r2SCAN+rVV10 gives manganese(II) iodide (space group C2/m) a computed energy gap of 2.27 eV. As measured, MnI2 (P-3m1) has a band gap of 4.4 eV (film, 1 layer, scanning tunnelling microscopy and spectroscopy).

SevenNet-0 (machine-learned potential) predicts that Rb2AgCl (space group Cmcm) has a bulk modulus B of 10 GPa.

PET-OMat-S (machine-learned potential) gives MgCuMo2O8 (space group P2) (remark: without LO-TO splitting) a maximum zone-center phonon frequency (no LO-TO splitting) of 795 1/cm.

rMS-RPBEl predicts that MgLaPtIn3 (space group Pmma) has a computed energy gap of 0.00 eV.

rVV10 predicts that La4HF3Cl8 (space group Imm2) has a V/N of 23.7 Å³/atom.

OFR2 predicts that Fe6B3N2 (space group R-3m) (at 6 GPa) (remark: doubtful) has a N(E) within ~0.4 eV of E_F of 0.731 states/eV per atom, a spin polarisation in the vicinity of the Fermi level of -8.48 % and a maximum local spin moment of 1.762 μ_B.

rev-vdW-DF2 predicts that tantalum hemicarbide (space group I4/mcm) has a N(E) within ~0.2 eV of E_F of 0.445 states/eV per atom.

r²SCAN gives ordered Ga0.625Al0.375As (space group R3m) (R3m order with 38% unlike pairs) a formation enthalpy of -0.52 eV atom⁻¹.

PET-OMat-S (machine-learned potential) gives Cu3Se2 (space group Cmcm) a V/N of 16.1 Å³/atom. In the lab, Cu3Se2 (P-421m) shows a volume of 17.54 Å³/atom (diffraction).

r²SCAN gives Zr2Ge (space group P4/nmm) a N(E) within ~0.2 eV of E_F of 0.635 states/eV per atom, a modulus of rigidity (Hill average) of 60.90 GPa, a VRH Young's modulus of 156.3 GPa, an elastic modulus C11 of 162.8 GPa, an elastic modulus C12 of 105.8 GPa and an elastic modulus C13 of 70.64 GPa.

PBEsol predicts that CaAu3Ga (space group I4mm) has a crystal density of 11.54 g/cm³, a ⟨d_NN⟩ of 2.622 Å, a lattice constant a of 4.175 Å, a unit cell dimension c of 11.56 Å and an average distance from the Ca site to its 16 nearest neighbors of 3.382 Å.

PBEsol predicts that ZnSbP (space group P3m1) has a bulk modulus B of 75 GPa.

rev-vdW-DF2 predicts that Mo3VSe3Te5 (space group P3m1) (at 3 GPa) has a computed energy gap of 0.00 eV.

PET-MAD-S 1.6+D3(BJ) (machine-learned potential) gives C18H10Cl2O2S2 (space group P-1) (at 4 GPa) a V/N of 9.3 Å³/atom. Measurements on C18H10Cl2O2S2 (P-1) at ambient pressure find a volume of 11.20 Å³/atom (130 K, diffraction).

HSE06+BSE predicts that La2BiAlO6 (space group I4/m) (remark: doubtful) has an E_b (lowest direct exciton) of 0.514 eV and a spectral position of the lowest-energy bright exciton of 3.139 eV.

PBEsol gives Ga4NP2As (space group Pm) a V/N of 18.2 Å³/atom.